* Ru2TiGe (space group Fm-3m): r2SCAN cell volume per atom 13.8 A^3/atom
* Ti$_4$ON$_3$ (space group #166): r2SCAN cell volume per atom 9.6 A^3/atom
* Ti2CBi (space group Pmmn), no spin: r2SCAN+rVV10 cell volume per atom 17.6 A^3/atom
* Sc8Co12ZnSi3 (space group P-3m1): r2SCAN cell volume per atom 14.0 A^3/atom
* Sr$_3$GeSe$_4$ (space group #217): r2SCAN+rVV10 cell volume per atom 28.6 A^3/atom
* Hf$_4$C$_3$O (space group #221): r2SCAN cell volume per atom 12.2 A^3/atom
* Sn$_6$In$_4$Zn$_2$Ba$_7$Br$_2$ (space group #160): r2SCAN+rVV10 cell volume per atom 34.2 A^3/atom
* Sn$_{16}$In$_{15}$AuO$_{56}$ (space group #166): r2SCAN cell volume per atom 12.2 A^3/atom
* NdTaO$_4$ (neodymium tantalate) (space group #61): r2SCAN cell volume per atom 14.8 A^3/atom; vs experiment: NdTaO4 (C2/c): volume = 13.12 Å³/atom (diffraction)
* AuNaCl$_4$ (space group #36): r2SCAN cell volume per atom 27.4 A^3/atom; vs experiment: AuNaCl4 (P21/c): volume = 26.29 Å³/atom (diffraction)
* Ti$_2$Si (space group #140): PBEsol cell volume per atom 15.1 A^3/atom
* MgSb2S4 (space group Pnma): r2SCAN cell volume per atom 23.4 A^3/atom
* Cs3Sc8Th3Se16 (space group R-3m): PBEsol cell volume per atom 26.3 A^3/atom
* Tl$_2$SiO$_5$ (space group #58): r2SCAN cell volume per atom 15.6 A^3/atom
* Ba3PtO4 (space group Pmm2): r2SCAN cell volume per atom 18.6 A^3/atom
* SrNi7Si3 (space group P4/nmm): r2SCAN cell volume per atom 13.8 A^3/atom